Computed values

At the PW91 level, orthorhombic intermetallic Fe2PtCo (Pmmm, orthorhombic) (in the Fe2PtPd lattice) shows a net spin moment of 1.89 μB/atom.
At the PBEsol level, tetragonal intermetallic CoPtCuNi (P4mm, tetragonal) shows a net spin moment of 0.61 μB/atom.
At the PBEsol level, a sheet of MnBr2 (+1.5% biaxial strain in its plane) shows a net spin moment of 1.67 μB/atom.
According to PBEsol, orthorhombic titanium vanadium niobium oxide TiV2NbO8 (Immm, orthorhombic) (shear strain of +1.5% between the [100] and [001] directions) has a net spin moment of 0.25 μB/atom.
According to PBE, hexagonal scandium cobalt phosphide ScCo3P2 (P6/mmm, hexagonal) has a net spin moment of 0.03 μB/atom.
At the r²SCAN level, cubic vanadium oxide V3O4 (Fd-3m, cubic) (remark: not the ground state) shows a net spin moment of 0.43 μB/atom.
According to r²SCAN, Li3Ru3PdO8 (R-3m) (on the lattice of Li3Fe3PdO8) has a net spin moment of 0.20 μB/atom.
According to PBE, calcite-type CoCO3 (ferromagnetic (10-10) sheets with alternating magnetization) has a net spin moment of 0.00 μB/atom.
According to r²SCAN, tetragonal manganese arsenide Mn2As (P4/nmm, tetragonal) (in the ferromagnetic phase) has a net spin moment of 1.82 μB/atom.
According to LDA, Co2B (I4/mcm) (on the lattice of Mo2B) has a net spin moment of 0.88 μB/atom. When unstrained Co2B (Al2Cu type, I4/mcm) is measured, the saturation moment per atom is 0.507 μB (bulk magnetic measurements).
According to PBEsol, trigonal intermetallic CoAg2Al3 (P3m1, trigonal) (ferromagnetic (0001) sheets with alternating magnetization) has a net spin moment of 0.00 μB/atom.
At the revPBE level, cubic lanthanum manganese nickel oxide La2MnNiO6 (Fm-3m, cubic) shows a net spin moment of 0.50 μB/atom. In the lab, La2MnNiO6 (B-site ordered monoclinic double perovskite, P21/c) shows a saturation moment per atom of 0.425 μB (ceramic, 10 K, SQUID-VSM magnetometry).
According to WC, orthorhombic intermetallic Pt5Ni3 (Cmm2, orthorhombic) has a net spin moment of 0.49 μB/atom.
At the PBE+D3(BJ) level, NiPS3 (C2/m) (-0.5% uniaxial strain along [100]) shows a net spin moment of 0.00 μB/atom.
At the PBE+U level, tetragonal lithium magnesium chromium oxide LiMg6CrO8 (P4/mmm, tetragonal) shows a net spin moment of 0.19 μB/atom.
According to PBE, cubic sodium chromium arsenide Na8CrAs4 (Fd-3m, cubic) has a net spin moment of 0.15 μB/atom.